Formula  Space group  System  Theory  Remark  Result  expt.
ordered Mg1.5Zn0.5SO  Cmmm, orthorhombic  -  SevenNet-0 (machine-learned potential)  -  formation energy -1.46 eV per atom  -
AlVC2  P63mc  (10-10) surface, 8.6 Å film  PBEsol  doubtful: the gap is so narrow that the bands may be crossed or inverted  computed band gap 0.09 eV  -
AlGaInAsSb2  C222, orthorhombic  -  r2SCAN  -  mean distance from Ga to its 6 nearest neighbours 2.932 Å  -
rutile VO2  P42/mnm  -  SevenNet-0 (machine-learned potential)  doubtful: it relaxed to a cell whose proportions differ from the given one's by over 8%  volume 10.3 Å³ per atom  volume = 9.77 Å³/atom (diffraction)
3R-InCuO2  -  (10-10) surface plane, slab thickness = 5.8 Å  RPBE  doubtful: it includes the strain energy of another functional's geometry  surface energy 1.00 J/m²  -
willemite-II Si3N4  -  v_{N} (q = 0) defect, periodic cell with 28 atoms  rSCAN  -  net spin moment of the cell 1 μB; largest spin moment on one atom 0.111 μB  -
Hf2TiC3  P-3m1  -  PET-MAD-S 1.6 (machine-learned potential)  -  shear modulus (Hill average) 177.5 GPa; Young's modulus (Hill average) 420.3 GPa; elastic constant C11 458.6 GPa; elastic constant C12 107.5 GPa; elastic constant C13 107.5 GPa; elastic constant C33 433.5 GPa  -
ordered PdSi0.25Ge0.75  P21/m, monoclinic  Au_{Pd} defect (site 2 of 4), dopant: Au, 6.25%  PBEsol  -  lattice constant a 5.710 Å; lattice constant b 3.553 Å; lattice constant c 12.34 Å; mean distance from the doped site to its 10 nearest neighbours 2.762 Å; change in volume per atom 0.936 %  -
ScInCu2O4  P-3m1, trigonal  (11-20) surface plane, slab thickness = 4.9 Å  r2SCAN+D3(BJ)  -  electron affinity 3.61 eV  -
KIF4  Fmmm, orthorhombic  S_{I} defect, site fraction 1/4  LDA  -  net spin moment of the cell 1 μB; largest spin moment on one atom 0.632 μB  -
NbTa2N3  P3, trigonal  v_{N} (q = 0) defect (next to 2 Nb and 3 Ta), periodic cell with 36 atoms  r2SCAN  -  mean outward shift of the defect site's first shell of neighbours -0.014 Å; largest shift of a host atom 0.072 Å  -
ordered Cd0.5Zn0.5Te  P3m1, trigonal  (11-20) surface plane, slab thickness = 8.8 Å  PBEsol  -  ionization energy 5.39 eV  -
Ag5HgSn2  Pm  Pb substituting for Ag (site 5 of 5), 10% Pb  r2SCAN  -  density of states within about 0.4 eV of the Fermi level 0.322 states/eV per atom  -
ordered In0.5Ga0.5P0.5As0.5  R3m, rhombohedral  v_{P} (q = 0) defect, 28-atom supercell, referenced to the pure elements  PBE  -  formation energy 2.39 eV  -
Y2TaNbO8  C2  -  PBE  -  formation energy -3.25 eV per atom  -
Au5Ca  F-43m, cubic  O_{i} (q = 0) defect, periodic cell with 24 atoms  PBEsol  -  density of states within about 0.4 eV of the Fermi level 0.270 states/eV per atom  -
GaAl3As4  P-3m1  Si substituting for Al (site 2 of 2), 1 in 12  r2SCAN  -  density of states within about 0.4 eV of the Fermi level 0.258 states/eV per atom  -
Al3CuNiPt  P4mm, tetragonal  (110) surface plane, slab thickness = 6.3 Å  r2SCAN  -  mean distance to the nearest neighbour 2.510 Å; distance between the film's outermost nuclei 4.498 Å; shortest distance between two atoms 2.392 Å  -
GaAlO3  R-3  (11-20) surface, 7.4 Å film  PBE  -  ionization energy 7.02 eV  -
Al2GaScP4  P4/mmm, tetragonal  v_{P} (q = 0) defect (next to 4 Al, 1 Ga and 1 Sc), (001) biaxial strain ε = +3%, 32-atom cell, relative to the pure elements  vdW-DF-cx  doubtful: it includes the strain energy of another functional's geometry  formation energy 1.30 eV  -
ordered Cd0.5Hg0.5S0.5Te0.5  P3m1, trigonal  Cd-site vanadium, doped with 11.1% vanadium, biaxially strained by +0.8% in the ordered crystal's own (0001) plane  PBEsol  -  lattice constant a 4.408 Å; lattice constant c 7.094 Å; mean distance from the doped site to its 4 nearest neighbours 2.528 Å; change in volume per atom -0.533 %  -
HfTiSe4  P-3m1  neutral Ti vacancy, 24-atom cell, from the pure elements  LDA  doubtful: it includes the strain energy of another functional's geometry  formation energy 5.77 eV  -
BeNaSb  P63/mmc, hexagonal  v_{Sb} (q = 0) defect, 24-atom supercell at -1.6% (0001) epitaxial strain  PBEsol  doubtful  computed widest gap near the Fermi level 0.340 eV  -
NbTiO4  P-421m, tetragonal  (100) surface plane, slab thickness = 7.0 Å  PBE  -  work function 4.73 eV  -